GGA-PBEsol gives CuYTe2 (No. 160) (remark: without LO-TO splitting) a highest zone-center phonon of 222 cm⁻¹.

PET-OMat-S (machine-learned potential) predicts that LiPtAl2 (No. 225) has a volume of 14.1 Å³ per atom. Measurements on it find a volume of 13.44 Å³/atom (diffraction).

HSE06+D3(BJ) gives ZrSn2S4Se2 (No. 8) (biaxially strained by -0.75% in the (010) plane) a volume of 22.6 Å³ per atom.

WC gives CaMg2P2 (No. 164) (uniaxial strain ∥ [0001]: -2.4%) a computed band gap of 1.17 eV.

GGA-PBEsol gives HfZr2TiN2 (No. 6) a lowest optical phonon at the zone centre (negative if imaginary) of 53.20 cm⁻¹, an electron-phonon coupling constant λ of 0.366 and an electrons' mean free path at 300 K of 5.601 nm.

r²SCAN gives vanadium diantimonide (No. 140) (-3% biaxial strain in (110), no Poisson relaxation) a density of states within about 0.2 eV of the Fermi level of 0.654 states/eV per atom, an energy relative to the unstrained cell of 32.26 meV/atom and a mean in-plane stress, positive in tension of -9.354 GPa.

GGA-PBEsol gives ordered In0.4Ga0.6P (No. 160) a hole mass (harmonic mean over directions) of 0.206 m_e, a shear modulus (Hill average) of 41.66 GPa, a Young's modulus (Hill average) of 105.6 GPa, an elastic constant C11 of 136.2 GPa and an elastic constant C12 of 45.90 GPa.

rev-vdW-DF2 gives Bi2Te2SeS (No. 2) a volume of 32.0 Å³ per atom.

GGA-PBEsol gives W3VC4 (No. 187) an elastic constant C33 of 910.7 GPa, an elastic constant C44 of 239.3 GPa, a Poisson's ratio (Hill average) of 0.234, a longitudinal speed of sound in a polycrystal of 7.209 km/s, a transverse speed of sound in a polycrystal of 4.246 km/s and an elastic Debye temperature of 650.1 K.

rev-vdW-DF2 predicts that Sc3RuAg2 (No. 123) (uniaxial strain ∥ [001]: +1%) has a density of states within about 0.2 eV of the Fermi level of 0.725 states/eV per atom, an energy relative to the unstrained cell of 0.464 meV/atom and a uniaxial stress, positive in tension of 0.739 GPa.

r²SCAN gives Zr3Pd4Bi3As (No. 23) a volume of 23.3 Å³ per atom.

rev-vdW-DF2 predicts that AlGeSe (No. 166) has a formation energy of -0.51 eV per atom.

r²SCAN predicts that GaAlTe3 (No. 9) has a computed band gap of 1.18 eV.

GGA-PBEsol predicts that SnB2TiS6 (No. 148) (biaxially strained by +0.5% in the (0001) plane) (remark: doubtful: the gap is so narrow that the bands may be crossed or inverted) has a computed band gap of 0.13 eV.

RS-DDH predicts that CdIn2SnO6 (R3) (+1.5% uniaxial strain along [1-100]) has a computed band gap of 3.00 eV.

HSE gives SrMnIrAs2 (No. 22) (remark: doubtful: it relaxed to a cell whose proportions differ from the given one's by over 8%) a volume of 20.4 Å³ per atom.

r²SCAN gives Hf2ZrS2Te4 (No. 12) a density of states within about 0.4 eV of the Fermi level of 0.177 states/eV per atom.

r²SCAN predicts that ordered MoSi0.5Ge0.5 (No. 47) has a density of states within about 0.2 eV of the Fermi level of 0.760 states/eV per atom, a mean Fermi velocity of 5.535 10⁵ m/s, a Drude plasma energy (mean over directions) of 7.549 eV and a resistivity times mean free path, ρλ (mean over directions) of 5.887 10⁻¹⁶ Ω m².

r²SCAN gives Fr2BaSrF6 (No. 225) (biaxially strained by +2% in the (111) plane) a lowest optical phonon at the zone centre (negative if imaginary) of -62.08 cm⁻¹.

MS1 gives TaCuAl2 (No. 123) a formation energy of -0.27 eV per atom.

GGA-PBEsol predicts that CoPt4 (No. 139) has a magnetic moment of 0.56 μB per atom.

HSE predicts that B20 cobalt monosilicide (+3% [111] uniaxial strain, lateral dimensions fixed) has a computed band gap of 0.00 eV.

optPBE-vdW predicts that Re2NiSn3 (No. 65) has a volume of 20.0 Å³ per atom.

GGA-PBEsol gives NbZrCN (No. 160) a density of states within about 0.2 eV of the Fermi level of 0.329 states/eV per atom and a mean Fermi velocity of 6.791 10⁵ m/s.